| Compound | Space group | measured | Theory | Result |
|---|---|---|---|---|
| TlSr2NdCu2O7 | Pmm2 | - | r2SCAN meta-GGA | volume 13.7 Å³ per atom |
| La5Ni2Te | I4/mcm | - | r2SCAN meta-GGA | electrons per atom (filled shells, Te 5s) 1.6; band centre from the Fermi level (filled shells, Te 5s) -12.17 eV; electrons per atom (filled shells, Te 5p) 4.4; band centre from the Fermi level (filled shells, Te 5p) -4.04 eV |
| ScTa₄Mn₅ | P4/mmm | - | r2SCAN meta-GGA | mean Bader basin volume (Sc) 12.7 Å³; mean Bader basin volume (Ta) 15.3 Å³; mean Bader basin volume (Mn) 15.8 Å³ |
| GeVF₅ | C2/c | - | r2SCAN+U | density 3.68 g/cm³ |
| PbB₄S₇ | Pmn2₁ | - | r2SCAN meta-GGA | calculated band gap 2.80 eV |
| Ba₂Mg₃Ag | R3̄m | - | r2SCAN meta-GGA | reflectance (450 nm) 54 %; reflectance (550 nm) 70 %; reflectance (633 nm) 72 %; reflectance (650 nm) 72 % |
| Hf₄NiGa | P4/mcc | - | r2SCAN meta-GGA | magnetisation 0.053 T; spin polarisation at Fermi level -2 % |
| YIr₂ | P6₃/mmc | YIr2 (Fd-3m): volume = 17.75 Å³/atom (diffraction) | r2SCAN meta-GGA | volume 17.8 Å³ per atom |